Computed values

Ti3CN in P3112, trigonal; r2SCAN meta-GGA; average volume per atom 11.7 Å³/atom
RhIrB2 in Pmma, orthorhombic; r2SCAN meta-GGA; H2O adsorption energy using the regularized-restored SCAN (r²SCAN) functional -0.58 eV
CeCmO4 in R-3m, rhombohedral; r2SCAN meta-GGA (remark: the magnetic order is undecided); maximum on-site magnetic moment 5.87 μ_B; μ_0M 0.88 T; magnetic energy difference ΔE = E_other − E_FM (lowest-energy other order) 3 meV per magnetic atom
Zn2GaO2N in Cmc21, (110) surface; r2SCAN meta-GGA; surface energy γ 1.43 J/m²
Ga24B8N31F in P1, triclinic; HSE06 hybrid DFT; formation energy from the elements -0.54 eV atom⁻¹
Ba3SrGa2Sb2O12 in R3m; evGW0; computed band gap E_g 4.65 eV
Zr3O3N2 in P-1, (12-1) surface; DFT (PBEsol); surface energy γ 1.02 J/m²
Fe5Co4Ge in Cmmm, orthorhombic; r2SCAN meta-GGA; mass density 8.44 g/cm³; energy relative to competing phases 11 meV/atom; E_coh 4.79 eV atom⁻¹; density of states at the Fermi energy 0.29 per eV per atom
Sr3VO4(AsO4) in R3, rhombohedral, (10-11) facet; HSE06, as a correction to r2SCAN (remark: a learned potential puts a cut that couldn't be used 0.07 J/m² lower); HSE06 electron affinity 0.41 eV; HSE06 ionization potential 6.02 eV
ordered Hf0.875Ti0.125O2 in P-1, triclinic; r2SCAN meta-GGA; K_0 203 GPa
ordered Li3Rh2Pt4Ge1.5Si1.5(0001) slab in P-3m1, trigonal; r2SCAN meta-GGA; r2SCAN-calculated energy of nondissociative adsorption of CO2 -2.09 eV
YCo3GeB(10-11) slab in P6/mmm, hexagonal; r2SCAN meta-GGA; surface energy γ 1.95 J/m²
ordered In0.5Al0.5P in I-42d, tetragonal; HSE06 hybrid DFT; computed min. direct gap 2.35 eV; mass density 3.70 g/cm³; energy relative to competing phases 2 meV/atom; vs measured: In0.5Al0.5P (zincblende random alloy, F-43m): smallest direct gap = 2.6 eV (film, low-temperature optical absorption)
Cu4TiS4 in I-42m, tetragonal, substitutional phosphorus on the sulfur site; the study of a defect (r2SCAN, along one configuration coordinate); total Huang-Rhys (HR) factor of the defect centre 23.4; room-temperature linewidth of the acceptor emission band 0.32 eV
NaMgAl13Te20 in P1, triclinic; r2SCAN+rVV10; formation energy from the elements -0.58 eV atom⁻¹
TiW2O6 in P42/mnm, (210) surface; r2SCAN meta-GGA; surface energy γ 1.50 J/m²
Li2Ca2MgSn2Te6 in R3m, rhombohedral; r2SCAN meta-GGA; K_0 40 GPa
CaNb2O4 in Cmm2, orthorhombic; r2SCAN meta-GGA; magnetic moment 0.00 Bohr magnetons per atom
SrIr2P2 in P3221, trigonal; r2SCAN meta-GGA; formation energy from the elements -1.04 eV atom⁻¹
baddeleyite-type TaON; r2SCAN meta-GGA; Wulff shape elongation 1.07; equilibrium morphology flatness 1.13; surface area fraction of the dominant form on the equilibrium crystal shape 43 %; surface energy weighted by Wulff facet area fractions 1.54 J/m²; formation energy of a 5 nm nanoparticle -2.043 eV atom⁻¹; sphericity Ψ of the equilibrium particle shape 0.90
KZnP in P63/mmc, hexagonal; r2SCAN+rVV10; average volume per atom 23.7 Å³/atom; vs measured: volume = 24.48 Å³/atom (diffraction)
FeCoSi2(10-2) slab in P21, monoclinic; r2SCAN meta-GGA; work function 4.74 eV
Sc2B3C(010) slab in Cmcm, orthorhombic; the study of adsorption in HSE06+D4 (starting from r2SCAN's structures); adsorption energy ΔE_H calculated with HSE06+D4 -1.33 eV; adsorption energy E_ads of CO calculated using HSE06 with the D4 dispersion correction -2.82 eV; HSE06+D4 adsorption energy difference ΔE_H* − ΔE_CO* 1.49 eV
CdTeO4 in Pbcn, orthorhombic, neutral oxygen-site vacancy; r2SCAN meta-GGA; vacancy-induced Δμ_tot 0.00 μ_B